[SevenNet-l3i5 (machine-learned potential)] Sc5RhNi4 (space group P4/mmm): heat of formation = -0.63 eV per atom
[LAK] ordered In0.2Al0.8N (space group Imm2): theoretical band-gap energy = 2.91 eV; vs measured: In0.2Al0.8N (alloy, P63mc): band gap = 4.44 eV (film, in the basal plane, 300 K, spectroscopic ellipsometry)
[DFT-r2SCAN] ScLiIn2 (space group P4/mmm): D_calc = 5.543 g/cm3, mean nearest-neighbour distance = 3.022 Å, unit-cell edge length a = 4.757 Å, unit-cell parameter c = 3.727 Å, mean distance between the lithium site and the 12 closest atoms = 3.136 Å
[DFT-HSE06] TiNb3B4 (space group Pmm2): heat of formation = -0.95 eV per atom